First-principles data

AuNb₇ (P4/mmm, tetragonal) (at 8 GPa) was studied in MACE-MPA-0 (machine-learned potential) (remark: without LO-TO splitting), where its ω_max(Γ) equals 234 cm-1.
GaIr₂Sc (Fm3̄m, cubic) (+2% (110) biaxial strain, out-of-plane dimension fixed) was studied in rSCAN, where its N(E) within ~0.2 eV of EF equals 0.120 states/eV per atom.
Within optB88-vdW, W₂GeP (Cmm2, orthorhombic) is found to have a N(E) within ~0.4 eV of EF of 0.360 states/eV per atom.
InGeCrF₆ (P3, trigonal) was studied in LDA, where its average electron effective mass equals 1.51 m_e.
Within HSE06, LuIr2B2N (I4/mmm) is found to have a N(E) within ~0.4 eV of EF of 0.115 states/eV per atom and a maximum phonon frequency at Γ (simulation cell) of 1219 cm-1.
Within HSE06, CaC2-type BaO₂ (biaxially strained by -4.5% in the (110) plane) is found to have a V/N of 15.6 A^3/atom. When unstrained BaO2 (I4/mmm) is measured, the volume is 16.33 Å³/atom (diffraction).
orthorhombic LaYO3 (Pnma) (+2.4% biaxial strain in the (001) plane) was studied in r²SCAN+D3(BJ)-ATM, where its calculated min. direct gap equals 4.973 eV.
Ba2Ge (Fm-3m) was studied in PBEsol, where its polycrystalline Poisson's ratio ν (Hill average) equals 0.305, its aggregate compressional wave velocity VP equals 2.773 km s⁻¹, its shear sound speed (polycrystalline) equals 1.469 km s⁻¹ and its θD from the mean sound velocity equals 142.4 K.
Al₄NiRu₃ (Pmmm, orthorhombic) was studied in PBEsol, where its dimensionless electron–phonon coupling λel-ph equals 0.263 and its mean free path of electrons at 300 K equals 11.58 nm.
Within r2SCAN, TaTiGe (P-62m) (on the lattice of ZrTiGe) (remark: doubtful) is found to have a bulk resistivity at room temperature of 225.6 μΩ-cm.
Within PBEsol, CuZnBa₂ (P4/mmm, tetragonal) is found to have an enthalpy of formation of 0.01 eV/atom.
AlW (P4/mmm, tetragonal) was studied in EAM (force field) (remark: doubtful: it relaxed to a cell whose proportions differ from the given one's by over 8%), where its V/N equals 17.4 A^3/atom.
Cu₂Hf₃ (I4/mmm, tetragonal) (at 4 GPa) was studied in MACE-MPA-0 (machine-learned potential), where its V/N equals 17.5 A^3/atom.
Within r2SCAN, Cu₃Ga₂LaO₆ (C2/m, monoclinic) is found to have a shear sound speed (polycrystalline) of 2.771 km s⁻¹ and a θD from the mean sound velocity of 395.3 K.
NiMg₂N₂ (C2/m, monoclinic) (biaxially strained by +1.5% in the (001) plane) was studied in r2SCAN, where its calculated energy band gap equals 0.00 eV.
Within r²SCAN+SOC, Al₄Cu (R3̄m, rhombohedral) is found to have a N(E) within ~0.2 eV of EF of 0.356 states/eV per atom.
NiCaC₂ (Amm2, orthorhombic) was studied in r2SCAN, where its unit-cell parameter a equals 3.674 Å, its unit cell dimension b equals 4.517 Å, its cell length c equals 6.001 Å, its theoretical density equals 4.096 g/cm³ and its average nearest-neighbor distance ⟨dNN⟩ equals 1.826 Å.
Within r²SCAN+rVV10, Sn2S3Te (Pmn21) (remark: without LO-TO splitting) is found to have an ω_max(Γ) of 324 cm-1.
TaRuAs (F-43m) was studied in PBEsol, where its enthalpy of formation equals -0.42 eV/atom.
GaZn₂Ru₄Ge (P4/mmm, tetragonal) was studied in optB88-vdW, where its N(E) within ~0.2 eV of EF equals 1.125 states/eV per atom.
Within HSE06, Sr3TiAl2O9 (P-3m1) is found to have an enthalpy of formation of -2.78 eV/atom.
Within PBEsol, Zr4Si2CN (P-3m1) (remark: without LO-TO splitting) is found to have an ω_max(Γ) of 575 cm-1.
Cs₄OBrI (I4mm, tetragonal) was studied in MACE-MPA-0 (machine-learned potential), where its V/N equals 45.8 A^3/atom.
AuMoTi₂ (P4/mmm, tetragonal) was studied in PBEsol (remark: without LO-TO splitting), where its ω_max(Γ) equals 310 cm-1.